Computed values

Mg1 P2 Sn1 (I-42d) was studied in DD-RSH-CAM with spin-orbit coupling, where its calculated VBM–CBM gap equals 2.28 eV.
Within HSE, Cs2 Te2 (Pbam) is found to have a calculated VBM–CBM gap of 1.83 eV.
Tl2SnCl6 (Fm-3m) was studied in r2SCAN+rVV10, where its calculated VBM–CBM gap equals 2.81 eV.
Na5 Nb1 O5 (C2/c) was studied in DD-r2SCANH with spin-orbit coupling, where its calculated VBM–CBM gap equals 5.98 eV.
NaPb2SbS4 (Fmm2) was studied in HSE, where its calculated VBM–CBM gap equals 1.08 eV.
Within r2SCAN+rVV10, Br1 O1 Tl3 (P6<sub>3</sub>/mmc) is found to have a calculated VBM–CBM gap of 1.51 eV.
Ca1 Ge3 Y4 (P-31m) was studied in r²SCAN, where its calculated VBM–CBM gap equals 0.00 eV.
Within r2SCAN+rVV10, K1 Sb1 Te1 (P4/nmm) is found to have a calculated VBM–CBM gap of 0.00 eV.
Within r²SCAN, C1 Ga1 Mn3 (Pm-3m) is found to have a calculated VBM–CBM gap of 0.00 eV.
Within HSE, Ca3 Sb1 Te3 Y1 (Pm-3m) is found to have a calculated VBM–CBM gap of 0.00 eV.
Within r²SCAN, Ga3 Li1 Ni2 (P-3m1) is found to have a calculated VBM–CBM gap of 0.00 eV.
hexagonal BiPO<sub>4</sub> was studied in G0W0 with spin-orbit coupling, where its calculated VBM–CBM gap equals 5.88 eV. Experiment gives BiPO4 (phase not stated) a band gap of 3.7 eV.
Within GGA-PBE, ZrNi3B (Pm-3m) is found to have a calculated VBM–CBM gap of 0.00 eV.
K4 P2 Zn1 (R-3m) was studied in G0W0 with spin-orbit coupling, where its calculated VBM–CBM gap equals 2.19 eV.
Within DD-r2SCANH with spin-orbit coupling, N2 O6 Zn1 (R3) is found to have a calculated VBM–CBM gap of 7.69 eV.
Within DD-r2SCANH with spin-orbit coupling, baddeleyite-type TaON is found to have a calculated VBM–CBM gap of 3.24 eV. In the lab, it shows a band gap of 2.4 eV (powder, diffuse reflectance).
Within G0W0 with spin-orbit coupling, Ca1 Hg1 O2 (R-3m) is found to have a calculated VBM–CBM gap of 4.24 eV.
NaCl-type SrS was studied in HSE, where its calculated VBM–CBM gap equals 3.43 eV. Experiment gives it a band gap of 4.1 eV (298 K).
Within HSE, N1 O1 Se2 Y3 (C2/m) is found to have a calculated VBM–CBM gap of 3.04 eV.
Within r²SCAN, Ba1 Nb2 O5 (Cmmm) is found to have a calculated VBM–CBM gap of 0.00 eV.
Within r²SCAN, O6 Sc1 Ta1 Ti1 (Pc) is found to have a calculated VBM–CBM gap of 3.57 eV.
Within DD-r2SCANH with spin-orbit coupling, F4 K3 Tl1 (Fmm2) is found to have a calculated VBM–CBM gap of 6.87 eV.
Within HSE, chalcopyrite AgFeSe<sub>2</sub> is found to have a calculated VBM–CBM gap of 1.66 eV. In experiments on it, the band gap is 0.23 eV (chalcopyrite).
Within r²SCAN, Ac1 La2 Np1 O8 (Cmcm) is found to have a calculated VBM–CBM gap of 1.12 eV.